Calculated properties

When orthorhombic La6Sb4Te7 in Pmm2 is calculated with HSE06, the calculated smallest valence-to-conduction band separation at the same k-point is 0.59 eV. When elpasolite Cs2NaBiF6 in Fm-3m is calculated with HSEsol, the calculated smallest valence-to-conduction band separation at the same k-point is 6.59 eV, the density is 5.37 g/cm³ and the decomposition energy (negative if stable) is -12 meV atom⁻¹. We ran HSE06 on trigonal Ge2As2Te5 in P-3m1 and found that its calculated smallest valence-to-conduction band separation at the same k-point is 0.59 eV. When CuSi2N3 in Cmc21 is calculated with HSE06, the calculated smallest valence-to-conduction band separation at the same k-point is 3.79 eV, the density is 4.52 g/cm³ and the decomposition energy (negative if stable) is 106 meV atom⁻¹. When Ho3AsS6 in R3 is calculated with HSE06 (remark: 4f levels left out), the calculated smallest valence-to-conduction band separation at the same k-point is 2.78 eV. When monoclinic CsSnICl2 in Cm is calculated with HSE06, the calculated smallest valence-to-conduction band separation at the same k-point is 1.82 eV, the density is 3.47 g/cm³ and the decomposition energy (negative if stable) is 16 meV atom⁻¹. When cubic Cs2MgHgF6 in Fm-3m is calculated with HSEsol, the calculated smallest valence-to-conduction band separation at the same k-point is 5.09 eV, the calculated band gap including spin-orbit coupling is 4.99 eV, the density is 6.21 g/cm³ and the decomposition energy (negative if stable) is 1 meV atom⁻¹. When rhombohedral Au3In3P4 in R3m is calculated with HSE06, the calculated smallest valence-to-conduction band separation at the same k-point is 0.99 eV. When orthorhombic Bi2PtO2S2 in Immm is calculated with HSE06, the calculated smallest valence-to-conduction band separation at the same k-point is 2.34 eV and the density is 9.28 g/cm³. We ran r2SCAN+U on triclinic Co5F14 in P-1 and found that its calculated smallest valence-to-conduction band separation at the same k-point is 0.84 eV. We ran HSE06 on monoclinic Ag3F2 in C2/m and found that its calculated smallest valence-to-conduction band separation at the same k-point is 2.93 eV and its density is 7.07 g/cm³. We ran HSE06 on AgTaS3 in Cmcm and found that its calculated smallest valence-to-conduction band separation at the same k-point is 0.81 eV. We ran r²SCAN on monoclinic BaAg2TiSe4 in P2/c and found that its calculated smallest valence-to-conduction band separation at the same k-point is 1.51 eV. When rhombohedral RbPbF3 in R3c is calculated with HSE06, the calculated smallest valence-to-conduction band separation at the same k-point is 5.69 eV. When monoclinic Li3TaO4 in P2/c is calculated with r²SCAN, the calculated smallest valence-to-conduction band separation at the same k-point is 5.09 eV. Measurements on Li3TaO4 (alloy, Fm-3m) find a smallest direct gap of 4.95 eV (diffuse reflectance). When 2H-WSe2 is calculated with r2SCAN+D4, the calculated smallest valence-to-conduction band separation at the same k-point is 1.60 eV. In experiments on it, the smallest direct gap is 1.78 eV (2H, single crystal, 117 K, A exciton series limit, n = 2 to 5, thickness above 200 nm, exciton absorption series).